DFT results

[HSE06] beryllium telluride (BeTe) (P42/mnm): median energy of the optical transitions = 6.006 eV
[r²SCAN] CaCu2Sn2 intermetallic (C2/m): lattice constant a = 10.92 Å, lattice constant b = 4.222 Å, lattice constant c = 4.804 Å, density = 6.361 g/cm³, mean distance to the nearest neighbour = 2.668 Å, β of the conventional cell = 107.5 °; vs experiment: a = 10.943, b = 4.222, c = 4.834 Å (diffraction, on the paper's own axes)
[HSE06] thortveitite (Sc2Si2O7) (C2/m), at 3 GPa: calculated band gap = 6.45 eV
[PET-OMAD-S (machine-learned potential)] Ga2Al3P2Sb3 (R3m), at 1.5 GPa: lowest optical phonon at the zone centre (negative if imaginary) = 34.01 cm⁻¹
[GFN1-xTB (tight binding)] GeSi (P4322), +2.4% uniaxial strain parallel to [001]: energy relative to the unstrained cell = 3.398 meV/atom, uniaxial stress, positive in tension = 2.003 GPa
[PET-OMat-S (machine-learned potential)] Cd5SeTe4 (R3m), biaxial ε_∥ = -2%, (0001) plane: energy relative to the unstrained cell = 5.888 meV/atom, mean in-plane stress, positive in tension = -1.380 GPa
[PBEsol] copper silver bromide (CuAg3Br4) (P-43m): volume = 26.9 Å³/atom
[PET-OMAD-S (machine-learned potential)] beryllium silver iodide (BeAg2I4) (I-42m): elastic constant C44 = 9.98 GPa, Poisson's ratio (Hill average) = 0.327, longitudinal speed of sound in a polycrystal = 2.153 km/s, transverse speed of sound in a polycrystal = 1.091 km/s, elastic Debye temperature = 112.9 K
[r²SCAN] CuInSeSiTe3 (P1): mean electron mass = 0.30 m_e
[PET-MAD-S 1.6 (machine-learned potential)] GePtS (Pca21): energy of formation = -0.69 eV/atom
[PET-OMAD-S (machine-learned potential)] hafnium tantalum bismuth phosphide (Hf3TaBi2P2) (P3m1) (remark: without LO-TO splitting): top optical phonon = 410 cm-1
[r²SCAN] Hg4SSeTe2 (R3m) (remark: without LO-TO splitting): top optical phonon = 236 cm-1